First-principles data

At the GGA-PBE level, monoclinic ZrV2IrSi4 (No. 6) (remark: doubtful: it includes the strain energy of another functional's geometry) shows a formation energy from the elements of -0.4 eV/atom.
According to GGA-PBE, orthorhombic Li2AgCl3 (No. 71) ((100) in-plane biaxial strain of +2.4%, no out-of-plane cell relaxation) has a calculated direct gap E_g,dir of 3.456 eV.
According to r²SCAN, orthorhombic CaZn2Cu3 (No. 65) has a longest Ca bond length in the first coordination shell of 3.316 angstrom.
At the GGA-PBEsol level, a 2D form of Li3ScGa2S6 shows an electron affinity of 4.5 eV.
According to GGA-PBEsol, tetragonal Sr2HfMnO6 (No. 123) (pressure: 10 GPa) (remark: not the ground state) has a calculated energy gap of 0.0 eV.
According to GGA-PBE, GaAlAsSb (R3m) has a lowest zone-centre optic mode frequency (negative when imaginary) of 55.78 cm-1.
At the PW91 level, rhombohedral ordered Mg0.2Zn0.8S0.8Se0.2 (No. 160) shows a formation energy from the elements of -0.9 eV/atom.
According to PET-MAD-S 1.6 (machine-learned potential), tetragonal Tl3GeF7 (No. 127) (-0.8% biaxial strain parallel to (001)) has a strain energy of 0.304 meV per atom and an average in-plane stress (tensile positive) of -0.356 GPa.
At the DFT-LDA level, rhombohedral MgZnNBr (No. 160) (pressure: 1 GPa) shows a harmonic mean of the directional hole effective masses of 0.670 m₀.
At the GGA-PBE level, triclinic Al5GaAs4Sb2 (No. 1) (-1% biaxial strain parallel to (100)) shows a harmonic mean of the directional hole effective masses of 0.181 m₀, a strain energy of 2.077 meV per atom and an average in-plane stress (tensile positive) of -1.281 GPa.
According to GFN1-xTB (tight binding), 3R-MoSSe (+2% biaxial strain parallel to (0001)) (remark: doubtful: it relaxed to a cell whose proportions differ from the given one's by over 8%) has a volume of 19 Å³ per atom.
At the r²SCAN level, cubic In2AuBi (No. 216) (at the lattice parameters of Li2AuBi) (remark: doubtful) shows an average Fermi velocity of 8.350 10⁵ m/s.
According to PET-MAD-S 1.6 (machine-learned potential), TiSiO4 (Cmmm) (+1% biaxial strain in the (010) plane) has a strain energy of 4.342 meV per atom and an average in-plane stress (tensile positive) of 7.519 GPa.
At the GGA-PBE level, orthorhombic BaAg2ZrTe4 (No. 35) (uniaxially strained by -0.5% along [010]) shows a volume of 35 Å³ per atom.
At the rVV10 level, monoclinic HfMo3Te8 (No. 6) shows a mean distance between the hafnium site and the 8 closest atoms of 2.950 angstrom.
According to GGA-PBE, tetragonal PdPt (No. 123) (at the lattice parameters of NiPt) has a D(E) averaged from about 0.2 eV below to about 0.2 eV above E_F of 1.431 states/eV per atom and an average Fermi velocity of 4.091 10⁵ m/s.
At the PET-OMat-S (machine-learned potential) level, orthorhombic Mg3B2O6 (No. 58) (-4.5% biaxial strain parallel to (010)) shows a strain energy of 41.19 meV per atom and an average in-plane stress (tensile positive) of -16.07 GPa.
At the HSE06@PBE level, CsCaH3 (Pm-3m) (-1% biaxial strain in the (111) plane) shows a calculated direct gap E_g,dir of 4.179 eV.
According to r2SCAN+rVV10, trigonal Pb4HgSnSe6 (No. 164) has a formation energy from the elements of -0.5 eV/atom.
According to DFT-LDA, fluorite-type SiO2 (Fm-3m) has a volume of 8 Å³ per atom. Experimentally, SiO2 (P3221) has a volume of 12.58 Å³/atom (298 K, diffraction).
At the MACE-MPA-0 (machine-learned potential) level, tetragonal ordered PbZr0.5Ti0.5O3 (No. 99) shows a formation energy from the elements of -2.5 eV/atom.
According to GGA-PBE, orthorhombic Ba2Ru2N3F3 (No. 42) (uniaxially strained by +0.8% along [100]) has a D(E) averaged from about 0.2 eV below to about 0.2 eV above E_F of 0.186 states/eV per atom, a strain energy of 0.211 meV per atom and a σ (uniaxial, tension positive) of 0.417 GPa.
According to optB88-vdW, AlB2-type niobium diboride (No. 191) has a lowest zone-centre optic mode frequency (negative when imaginary) of 400.2 cm-1.
At the HSEsol level, PbSnBr2I2 (R3m) shows a calculated energy gap of 2.7 eV.